tetragonal Li<sub>4</sub>SO (P4/mmm) by HSE06@PBE → calculated band gap 3.79 eV
In2CS (P3m1), (11-20) surface, 3.8 Å film by PBE → electron affinity 3.80 eV
hexagonal TiAs (P6<sub>3</sub>/mmc), (11-20)-oriented surface, t<sub>film</sub> = 9.1 Å by PBE → density of states within about 0.2 eV of the Fermi level 0.800 states/eV per atom
Ac3In (P63/mmc) by r2SCAN → density of states within about 0.4 eV of the Fermi level 1.067 states/eV per atom
hexagonal CoRh (P-6m2), (11-20)-oriented surface, t<sub>film</sub> = 6.5 Å by PBEsol → work function 4.53 eV
Ga3Al2P5 (R3m), (11-20) surface, 7.8 Å film by PBE → mean distance to the nearest neighbour 2.354 Å, distance between the film's outermost nuclei 6.277 Å, shortest distance between two atoms 2.342 Å
cubic AlFe<sub>2</sub>V (Fm-3m), (110)-oriented surface, t<sub>film</sub> = 8.0 Å by PBEsol (remark: doubtful) → work function 4.80 eV
HfZrW4 (F-43m), Ta substituting for W, 1 in 16 by PBE → density of states within about 0.4 eV of the Fermi level 0.509 states/eV per atom
rhombohedral GaInPAs (R3m), As-site Te (Te<sub>As</sub>) (next to 4 Ga), 1 out of 8 by LDA → calculated gap between filled and empty levels 0.000 eV
NaBi (P4/mmm), neutral Bi interstitial, 32-atom cell by PBE → density of states within about 0.4 eV of the Fermi level 0.376 states/eV per atom
RuPdGe2 (P21) by SevenNet-0 (machine-learned potential) → volume 15.2 Å³ per atom
beta-Si<sub>3</sub>N<sub>4</sub>, (0001)-oriented surface, t<sub>film</sub> = 7.3 Å by HSE06@PBE → ionization energy 6.67 eV
monoclinic ThS<sub>3</sub> (P2<sub>1</sub>/m) by r2SCAN+D3(BJ) (remark: doubtful) → hole mass (harmonic mean over directions) 1.306 m_e
Hf2SnS6, sheet by HSE06 → electron affinity 5.19 eV
BeZnSe2 (I-42d), (110) surface, 3.9 Å film by PBEsol+D3(BJ) → ionization energy 6.13 eV
monoclinic H<sub>4</sub>MgCdO<sub>4</sub> (C2/m), sheet, 1-layer slab by PBEsol+D3(BJ) (remark: doubtful) → hole mass (harmonic mean over directions) 1.169 m_e
tetragonal MgNaAs (P4/nmm), neutral As interstitial (As<sub>i</sub>), 48 atoms/cell by r2SCAN → net spin moment of the cell 1 μB, largest spin moment on one atom 0.158 μB
rhombohedral GeBi<sub>2</sub>S<sub>2</sub>Te<sub>2</sub> (R3m), sheet, 2-layer slab by HSEsol (remark: doubtful) → electron affinity 4.89 eV
orthorhombic GaAl<sub>2</sub>P<sub>2</sub>As (Imm2), (010)-oriented surface, t<sub>film</sub> = 11.7 Å by HSE06@PBE → ionization energy 5.73 eV
γ-Ge<sub>3</sub>N<sub>4</sub> (Fd-3m), neutral vacancy on the N sublattice (V<sub>N</sub>), 28-atom cell, N-rich growth conditions by PBE (remark: doubtful: it includes the strain energy of another functional's geometry) → formation energy 2.05 eV
monoclinic Al<sub>3</sub>BN<sub>4</sub> (Cm) by PBEsol → density 3.297 g/cm³, mean distance to the nearest neighbour 1.731 Å, lattice constant a 10.86 Å, lattice constant b 2.990 Å, lattice constant c 5.178 Å, β of the conventional cell 117.7 °
monoclinic CuCo (P2/m), (001)-oriented surface, t<sub>film</sub> = 14.2 Å by PBEsol → density of states within about 0.2 eV of the Fermi level 0.922 states/eV per atom, spin polarisation near the Fermi level -64.00 %, largest spin moment on one atom 1.731 μB
PtTe<sub>2</sub>, Te-site P (P<sub>Te</sub>) in a sheet, 12.5% P substitution by LDA (remark: doubtful) → net spin moment of the cell 0.066 μB, largest spin moment on one atom 0.018 μB
cubic diamond (C) by HSE06@PBE → calculated band gap 5.22 eV; vs lab value: band gap = 5.47 eV (diamond II)
TiWTe8 (P422), (110) surface, 9.1 Å film by WC (remark: doubtful: it includes the strain energy of another functional's geometry) → surface energy 0.28 J/m²
CuTe2Cl (P21/c), sheet, 1 layer by LDA → electron affinity 4.37 eV
monoclinic Al<sub>2</sub>Ga<sub>2</sub>N<sub>3</sub>Sb (Pm), neutral vacancy on the Ga sublattice (V<sub>Ga</sub>) (next to 1 N), 32 atoms/cell by r2SCAN → density of states within about 0.4 eV of the Fermi level 0.165 states/eV per atom
cubic SnZrBa<sub>2</sub>O<sub>6</sub> (Fm-3m), neutral vacancy on the Ba sublattice (V<sub>Ba</sub>), supercell size: 40 atoms, reference: pure elements by r2SCAN (remark: doubtful: it includes the strain energy of another functional's geometry) → formation energy 9.76 eV
tetragonal TaPO<sub>5</sub> (P4/nmm) by PET-MAD-S 1.6 (machine-learned potential) → volume 11.9 Å³ per atom; vs lab value: TaPO5 (P21/c): volume = 14.08 Å³/atom (diffraction)
Al3P2As (P1), neutral P vacancy (site 4 of 4), 24-atom cell, from the pure elements by PBE → formation energy 4.08 eV
rock-salt LiCl (Fm-3m), (110)-oriented surface, t<sub>film</sub> = 3.6 Å by r2SCAN → surface energy 0.30 J/m²
hexagonal Ti<sub>3</sub>ZrB<sub>8</sub> (P6/mmm) by r2SCAN → density 4.939 g/cm³, mean distance to the nearest neighbour 1.964 Å, lattice constant a 6.128 Å, lattice constant c 3.322 Å, mean distance from Ti to its 12 nearest neighbours 2.418 Å